{"formula": "rock salt CaTe", "sg": "Fm-3m", "xc": "revPBE", "mean atomic volume [Å3/atom]": 34, "measured": "volume = 31.93 Å³/atom (diffraction)"}
{"formula": "WVO4", "sg": "Cmmm", "case": "-1% uniaxial strain along [010]", "xc": "PET-OMat-S (machine-learned potential)", "remark": "doubtful: it relaxed to a cell whose proportions differ from the given one's by over 8%", "mean atomic volume [Å3/atom]": 11}
{"formula": "ordered K0.5Li0.5TaO3", "sg": "R3", "xc": "PBEsol", "mean atomic volume [Å3/atom]": 12}
{"formula": "NbP", "sg": "I41md", "xc": "PBEsol", "mean atomic volume [Å3/atom]": 16}
{"formula": "Ni2In3", "sg": "P-3m1", "case": "biaxial ε∥ = +1%, (11-20) plane", "xc": "LDA", "mean atomic volume [Å3/atom]": 17, "measured": "unstrained Ni2In3 (P-3m1): volume = 17.65 Å³/atom (diffraction)"}
{"formula": "1T-PtSe2", "case": "biaxial ε∥ = +1.5%, (0001) plane", "xc": "rev-vdW-DF2", "mean atomic volume [Å3/atom]": 21, "measured": "unstrained PtSe2 (P-3m1): volume = 20.18 Å³/atom (diffraction)"}
{"formula": "MgGeO3", "sg": "R32", "case": "-1.2% biaxial strain in the (0001) plane", "xc": "rigid-ion Morse (force field)", "mean atomic volume [Å3/atom]": 10, "measured": "unstrained MgGeO3 (C2/c): volume = 10.88 Å³/atom (293 K, diffraction)"}
{"formula": "TiCoGe", "sg": "P-62m", "case": "biaxial ε∥ = +0.8%, (0001) plane", "xc": "PBEsol", "mean atomic volume [Å3/atom]": 13}
{"formula": "PtPb4", "sg": "Ccce", "xc": "r2SCAN", "mean atomic volume [Å3/atom]": 28, "measured": "PtPb4 (P4/nbm): volume = 26.55 Å³/atom (diffraction)"}
{"formula": "Mo", "sg": "Im-3m", "case": "+1.6% biaxial strain in the (001) plane", "xc": "PBEsol", "mean atomic volume [Å3/atom]": 16, "measured": "unstrained Mo (Im-3m): volume = 15.59 Å³/atom (diffraction)"}
{"formula": "SnCSi6", "sg": "P-42m", "case": "+2.25% [001] uniaxial strain", "xc": "PBE", "mean atomic volume [Å3/atom]": 19}
{"formula": "ordered Ta0.5Nb0.5N", "sg": "P3m1", "xc": "rSCAN", "mean atomic volume [Å3/atom]": 11}
{"formula": "LiVF3", "sg": "R-3", "xc": "PBE", "mean atomic volume [Å3/atom]": 11}
{"formula": "beta-cristobalite SiO2", "sg": "I-42d", "case": "biaxial ε∥ = +1%, (001) plane", "xc": "PBE", "mean atomic volume [Å3/atom]": 16, "measured": "unstrained SiO2 (P3221): volume = 12.56 Å³/atom (diffraction)"}
{"formula": "GeSi2", "sg": "Imm2", "xc": "GFN1-xTB (tight binding)", "mean atomic volume [Å3/atom]": 23}
{"formula": "YAl2BN4", "sg": "Cm", "case": "under 6 GPa", "xc": "r²SCAN+rVV10", "mean atomic volume [Å3/atom]": 9}
{"formula": "La2PdNiGa4", "sg": "Amm2", "case": "+1% [010] uniaxial strain", "xc": "PBEsol", "mean atomic volume [Å3/atom]": 20}
{"formula": "ordered BaPd2P0.5As1.5", "sg": "P4mm", "xc": "PBE", "mean atomic volume [Å3/atom]": 22}
{"formula": "NiCuZn2", "sg": "Pmmm", "case": "biaxial ε∥ = -1.2%, (010) plane", "xc": "PBE", "mean atomic volume [Å3/atom]": 13}
{"formula": "ordered Si0.5Ge0.5", "sg": "P-6m2", "case": "biaxial ε∥ = +1.6%, (10-10) plane", "xc": "Tersoff (force field)", "mean atomic volume [Å3/atom]": 22}
{"formula": "ordered Ge0.5Si2.5N4", "sg": "I-4", "case": "biaxial ε∥ = +1%, (001) plane", "xc": "PBEsol", "mean atomic volume [Å3/atom]": 10}
{"formula": "TiVO3", "sg": "R3c", "case": "biaxial ε∥ = +2%, (10-10) plane", "xc": "PBE", "mean atomic volume [Å3/atom]": 11}
{"formula": "ordered MoS1.5Se0.5", "sg": "Pmc21", "xc": "MACE-MPA-0+D3(BJ) (machine-learned potential)", "mean atomic volume [Å3/atom]": 18}
{"formula": "Y3Sc3InN7", "sg": "R3m", "xc": "PBEsol", "mean atomic volume [Å3/atom]": 13}